{"formula": "Rh3V", "sg": "No. 194", "case": "neutral antisite Rh on the vanadium sublattice, V-rich case, periodic cell with 24 atoms", "xc": "LDA", "remark": "doubtful: it includes the strain energy of another functional's geometry", "E_f [eV]": 2.14}
{"formula": "Zr4Hf3N7", "sg": "No. 146", "xc": "r2SCAN", "density of electronic states g(E) within roughly 0.4 eV on either side of the Fermi level [states/eV per atom]": 0.323}
{"formula": "protactinium tetrachloride", "sg": "No. 141", "case": "(0 0 1) surface plane, 11.2 Å thick film", "xc": "r2SCAN", "remark": "doubtful", "E_vac − E_F [eV]": 4.96}
{"formula": "ordered InTe0.25S0.75", "sg": "No. 6", "case": "neutral S vacancy (site 2 of 3), calculated in a cell of 32 atoms", "xc": "TM", "calculated widest gap in the density of states around E_F [eV]": 0.672, "calculated electronic gap between occupied and empty levels [eV]": 0.672}
{"formula": "chromium diboride", "sg": "No. 166", "xc": "HSE06", "remark": "doubtful: it includes the strain energy of another functional's geometry", "ΔE_f [eV/atom]": -0.08, "experiment": "CrB2 (P6/mmm): formation enthalpy -119 kJ/mol (at 298 K, by solute-solvent drop calorimetry)"}
{"formula": "Ni2VGe", "case": "(010) surface slab, slab thickness of about 8 Å, surface indexed in the ordered cell", "xc": "HSE06", "E_vac − E_F [eV]": 4.66}
{"formula": "BiSnAg2Au2", "sg": "No. 107", "case": "(1 0 0) surface plane, 4.1 Å thick film", "xc": "HSE06", "calculated band gap [eV]": 0.00}
{"formula": "Ni8P", "sg": "I4/mmm", "case": "(100) surface, 10.9 Å film", "xc": "HSE12s", "calculated band gap [eV]": 0.00}
{"formula": "Cu2Ni3Ge2", "sg": "R-3m", "case": "neutral Cu vacancy, 28-atom cell", "xc": "SOGGA", "density of electronic states g(E) within roughly 0.4 eV on either side of the Fermi level [states/eV per atom]": 0.518}
{"formula": "Co6SiGe2", "sg": "No. 189", "case": "substitutional Zn on the Ge site, 1 out of 6", "xc": "HSE06", "remark": "doubtful: it includes the strain energy of another functional's geometry", "substitution energy E_sub [eV]": -1.18}
{"formula": "BiMnSr2O6", "sg": "No. 12", "xc": "PBEsol+DMFT", "largest lasting magnetic moment of any d shell in the paramagnetic regime [μ_B]": 3.229, "maximum instantaneous local moment of a d shell [μ_B]": 3.423}
{"formula": "Zn2CdS2Se", "sg": "No. 186", "case": "(10-10) surface plane, 3.4 Å thick film", "xc": "HSE06", "electron affinity (EA) [eV]": 3.10}